Simulation summary

We ran AM05 on HfTa2Nb2C5 [P-1] (P-1 site ordering) (remark: doubtful: it includes the strain energy of another functional's geometry) and found that its energy relative to the Cm order is -1.055 meV/atom.
We ran WC on HgZn5Se3Te3 [P3m1] and found that its formation energy is -0.4 eV per atom.
When body-centered cubic niobium metal is calculated with PBE, the volume is 18 Å³ per atom. Experimentally, it has a volume of 18.07 Å³/atom (diffraction).
We ran PBE on Ca2TiSnO6 [Amm2] and found that its lowest optical phonon at the zone centre (negative if imaginary) is -35.53 cm⁻¹ and its mean electronic relative permittivity is 4.194.
We ran r2SCAN on SrPbZr2S6 [Pmm2] (remark: doubtful) and found that its hole mass (harmonic mean over directions) is 0.851 m_e.
We ran PBEsol on CoMoGe2 [P21] (+2% uniaxial strain along [010], other dimensions held) and found that its mean distance to the nearest neighbour is 2.416 Å, its shortest distance from Co to its first shell of neighbours is 2.364 Å and its longest distance from Co to its first shell of neighbours is 3.045 Å.
We ran GFN1-xTB (tight binding) on NbWS2Se2 [P3m1] ((0001) plane strained biaxially by -2.4%, remaining dimensions unchanged) and found that its density of states within about 0.2 eV of the Fermi level is 0.750 states/eV per atom, its energy relative to the unstrained cell is 11.03 meV/atom and its mean in-plane stress, positive in tension is -4.398 GPa.
We ran r2SCAN on CsCl-type MnPd (remark: not the ground state; doubtful) and found that its mean Fermi velocity is 5.435 10⁵ m/s.
We ran MACE-MPA-0 (machine-learned potential) on CdSnAs2 (cadmium tin arsenide) [P-4m2] and found that its shear modulus (Hill average) is 12.39 GPa, its Young's modulus (Hill average) is 34.13 GPa, its energy relative to the I-42d structure is 21.31 meV/atom, its Poisson's ratio (Hill average) is 0.377, its longitudinal speed of sound in a polycrystal is 3.428 km/s and its transverse speed of sound in a polycrystal is 1.522 km/s. When CdSnAs2 (I-42d) is measured, the Young's modulus is 75 GPa and the transverse speed of sound is 2.06 km/s.
When SnC (tin carbide) [F-43m] (same cell size and shape as TiC) is calculated with r2SCAN, the bulk modulus is 309 GPa.
When TiSiO4 (titanium orthosilicate) [F-43m] is calculated with r2SCAN, the volume is 21 Å³ per atom.
We ran PBE on a two-dimensional structure of SnNBr and found that its mean distance to the nearest neighbour is 2.352 Å, its height between the outermost atoms is 5.980 Å, its lattice constant a is 3.599 Å, its lattice constant b is 4.183 Å and its mean distance from the Sn site to its 4 nearest neighbours is 2.187 Å.
We ran PBEsol on a two-dimensional structure of ordered Sn0.375Ge0.625S0.5Se0.5 (in-plane strain: +1%, biaxial) and found that its mean distance to the nearest neighbour is 2.513 Å, its height between the outermost atoms is 8.135 Å, its shortest distance from S to its first shell of neighbours is 2.385 Å and its longest distance from S to its first shell of neighbours is 2.702 Å.
We ran PET-OMat-S+D3(BJ) (machine-learned potential) on Ca2SeSO6 [Pmn2_1] (+1.2% biaxial strain parallel to (001)) and found that its energy relative to the unstrained cell is 0.779 meV/atom and its mean in-plane stress, positive in tension is 0.717 GPa.
When MoCoNi [I4mm] is calculated with PBE, the density of states at the Fermi level is 1.102 states/eV per atom, the mean Fermi velocity is 3.172 10⁵ m/s, the spin polarisation near the Fermi level is -29.18 % and the largest spin moment on one atom is 0.968 μB.
When ordered In0.75Ga0.25Se0.5S0.5 [P3m1] is calculated with GW (G0W0@PBE), the calculated smallest direct gap is 1.275 eV.
When ordered CsPbCl1.5Br1.5 [Pmm2] is calculated with PBEsol, the calculated band gap is 1.7 eV. Experiment gives CsPbCl1.5Br1.5 (alloy, Pnma) a band gap of 2.6 eV (diffuse reflectance).
When Zn3PAs [Cmme] is calculated with MACE-MPA-0 (machine-learned potential), the shear modulus (Hill average) is 16.17 GPa, the Young's modulus (Hill average) is 45.04 GPa, the Poisson's ratio (Hill average) is 0.393, the longitudinal speed of sound in a polycrystal is 4.249 km/s, the transverse speed of sound in a polycrystal is 1.786 km/s and the elastic Debye temperature is 222.3 K.
When Pb2ZrRuO6 [P4mm] is calculated with MACE-MPA-0 (machine-learned potential) (remark: without LO-TO splitting), the highest zone-center phonon frequency is 717 cm⁻¹.
When TiMoN2 [P-6m2] (on the lattice of HfMoN2) is calculated with PBEsol, the lowest optical phonon at the zone centre (negative if imaginary) is 106.6 cm⁻¹.
We ran PBE+D3(BJ) on CdZnSSe [Pmm2] and found that its calculated smallest direct gap is 0.941 eV. In the lab, Cd0.5Zn0.5S0.5Se0.5 (wurtzite, P63mc) shows a band gap of 2.45 eV (film, 300 K, optical transmission).
We ran PBE on HoCrB3C [Pbam] and found that its volume is 9 Å³ per atom.
When a two-dimensional structure of ordered W0.5Mo0.5S2 (in-plane strain: -0.75%, biaxial) is calculated with PBE, the hole mass (harmonic mean over directions) is 0.516 m_e, the energy relative to the unstrained cell is 1.773 meV/atom and the mean in-plane stress, positive in tension is -1.307 N/m.
We ran PBE+D3(BJ) on InGaAlP3 [P3m1] (-3% biaxial strain in the (0001) plane) and found that its calculated band gap is 1.1 eV.
When ordered Zr0.25Ti0.75O2 [P2/m] (-2% biaxial strain parallel to (010)) is calculated with HSE06, the calculated band gap is 3.6 eV.
We ran r2SCAN on HfGeO4 (hafnium germanate) [R-3m] and found that its hole mass (harmonic mean over directions) is 0.959 m_e.
We ran PBEsol on ordered Mg0.5Cd0.25Zn0.25O [P4/mmm] (-1.5% biaxial strain parallel to (001)) and found that its volume is 10 Å³ per atom.
When AlBiFe2O6 [R3] (at a pressure of 3 GPa) is calculated with PET-OMat-S (machine-learned potential), the volume is 11 Å³ per atom.
When Al2CS [R3m] (-2% biaxial strain parallel to (0001)) is calculated with PBE, the volume is 15 Å³ per atom.
When Ta3Al5 [Pmmm] is calculated with r2SCAN, the volume is 16 Å³ per atom.
When KCuNbN2 [P-4m2] (+1.6% biaxial strain parallel to (100)) is calculated with PW91, the calculated band gap is 0.0 eV.
We ran SevenNet-l3i5+D3(BJ) (machine-learned potential) on Cu2In2Se3S [C2] (-0.8% uniaxial strain along [010]) and found that its energy relative to the unstrained cell is 0.133 meV/atom and its uniaxial stress, positive in tension is -0.236 GPa.